[r2SCAN] YSc₃O₆ (P2₁/m): self-trapped hole (STH) level above E_v = 1.44 eV, E_ST(h⁺) = 0.32 eV, depth of the self-trapped hole level on O = 1.44 eV
[r2SCAN] Ti₂Rh₃Cu (P4/mmm): volume per atom = 14.0 Å³ per atom
[r2SCAN] Ag₂S₃ (Fdd2), (111)-oriented surface: γ_surf = 0.21 J/m²
[r2SCAN] MgCr2S4 (C2/m): largest local moment = 2.67 μ_B, μ_0M_s = 0.00 T, E(lowest non-FM order) − E(FM) = -16 meV per magnetic atom
[r2SCAN] Ca4LaO(BO3)3 (Cm), (001) surface: γ_surf = 1.00 J/m²
[the study of doping limits (r²SCAN+rVV10, against HSE06's band edges)] trigonal GeSb₄Te₇ (P3̄m1): depth of the n-type pinning level below the bottom of the conduction band = 0.534 eV, p-type doping limit above the VBM = -0.08 eV
[r²SCAN+rVV10] Ag₂CdSiTe₂Se₂ (C2) (remark: with spin-orbit coupling): decomposition energy ΔE_d (compound minus competing phases) = 61 meV per atom
[r²SCAN+rVV10] Ag₃AsSe₃ (R3c): magnetization M = 0.00 μB per atom
[G0W0@r²SCAN] Ca₃(BO₃)As (P6₃/mmc): calculated E_g^QP (G₀W₀) = 3.71 eV
[r2SCAN] rock-salt BaS (Fm3̄m): volume per atom = 33.2 Å³ per atom [experiment: volume 32.58 Å³/atom (diffraction)]
[HSE06] HfTiO₄ (P2₁2₁2): ΔH_f = -3.37 eV/atom [experiment: HfTiO4 (orthorhombic alpha-PbO2 type, disordered, Pbcn): formation enthalpy -2034 kJ/mol (powder, 298 K, oxide-melt solution calorimetry with tabulated oxide enthalpies)]
[r2SCAN] Sc₃Hf₅N₈ (R3̄m), dilute Tc dopant: dilute heat of solution of Tc = 1.33 eV, Tc solution enthalpy at saturation = 1.46 eV, misfit volume of Tc = -3.8 Å3
[r2SCAN] La5Ru3Ga2 (I213), (100) surface: vacuum work function = 2.74 eV
[r²SCAN+rVV10] CaTeO₃ (Pnma): ΔH_f = -2.16 eV/atom [experiment: CaTeO3 (phase not stated): formation enthalpy -1123 kJ/mol, or -2.328 eV/atom]
[r2SCAN] thortveitite-type Sc₂Ge₂O₇ (C2/m), magnesium at an interstitial site: voltage for inserting one magnesium atom = 0.09 V, partial atomic volume of a single added Mg atom = 8.6 Å3, change in total magnetic moment of the cell on adding one Mg atom = 0.00 μ_B
[B3LYP] Si28C3P (I-43m): magnetization M = 0.00 μB per atom